DFT results

According to HSE06 hybrid DFT, Ba₂CaCuF₁₄Mn₂ [#15] has a calculated least direct gap of 3.87 eV.
According to HSE06 hybrid DFT, AsAt₃Zn₃ [#6] has a calculated least direct gap of 1.86 eV, a calculated band gap with spin-orbit coupling of 1.14 eV and a calculated least direct gap with spin-orbit coupling of 1.14 eV.
At the HSE06 hybrid DFT level, CoSb2O3Cl2 [P-1] shows a calculated least direct gap of 3.83 eV and a calculated band gap with spin-orbit coupling of 3.77 eV.
At the HSE06 hybrid DFT level, C₄H₁₂Cl₄Se₂Te [#14] shows a calculated least direct gap of 2.36 eV, a calculated band gap with spin-orbit coupling of 2.14 eV and a calculated least direct gap with spin-orbit coupling of 2.14 eV.
According to HSE06 hybrid DFT, RbBiSnS3 [P21/m] has a calculated least direct gap of 2.12 eV, a calculated band gap with spin-orbit coupling of 1.50 eV and a calculated least direct gap with spin-orbit coupling of 1.70 eV.
According to HSE06 hybrid DFT, CeI₆Li₂Na [#146] has a calculated least direct gap of 4.17 eV.
At the HSE06 hybrid DFT level, P₂RhSi₃ [#1] shows a calculated least direct gap of 1.57 eV and a calculated band gap with spin-orbit coupling of 0.97 eV.
At the HSE06 hybrid DFT level, BaF₇Mo [#11] shows a calculated least direct gap of 2.10 eV.
At the HSE06 hybrid DFT level, monoclinic Cu₂S₃Si shows a calculated least direct gap of 1.83 eV and a calculated band gap with spin-orbit coupling of 1.76 eV. When it is measured, the band gap is 2.56 eV (powder).
According to r²SCAN+rVV10, K2PbCl8 [C2/m] has a calculated least direct gap of 1.89 eV and a calculated band gap with spin-orbit coupling of 1.86 eV.
According to HSE06 hybrid DFT, F₃H₃InN [#39] has a calculated least direct gap of 6.30 eV and a calculated band gap with spin-orbit coupling of 6.30 eV.
According to HSE06 hybrid DFT, Li₂Se₄SnZn [#7] has a calculated least direct gap of 2.58 eV, a calculated band gap with spin-orbit coupling of 2.46 eV and a calculated least direct gap with spin-orbit coupling of 2.46 eV. Experiment gives it a band gap of 2.0 eV (powder, diffuse reflectance).